Simulation summary

C15 LaRu2 (Fd-3m) | revPBE+D3 | lattice constant a: 7.595 Å [expt.: a = 7.703 Å (diffraction)]
CaTi2O4-type Cr$_{2}$MgO$_{4}$ | r2SCAN+D4 | spin moment of Cr: 2.33 μB [expt.: Cr2MgO4 (phase not stated): ordered moment 2.63 μB (for Cr, 4.2 K)]
P$_{2}$S$_{8}$Zn$_{3}$ (P$\bar{4}$n2) | revPBE | energy of formation: -0.42 eV per atom
BiCsGeS$_{4}$ (P2$_{1}$/c) | BEEF-vdW | volume: 31.5 Å³ per atom [expt.: volume 28.72 Å³/atom (153 K, diffraction)]
B20 CrSi | OFR2 | energy of formation: -0.22 eV per atom [expt.: formation enthalpy -15 kcal/mol (298 K)]
Ca2Ge (Pnma) | OFR2 | volume: 27.1 Å³ per atom [expt.: Ca2Ge (P63mc): volume 31.39 Å³/atom (diffraction)]
NbAu2 (P6/mmm) | rev-vdW-DF2 | lattice constant a: 4.660 Å | lattice constant c: 2.748 Å [expt.: a = 4.61, c = 2.72 Å (diffraction)]
H$_{9}$K$_{2}$Re (P$\bar{6}$2m) | BLYP | calculated least direct gap: 5.33 eV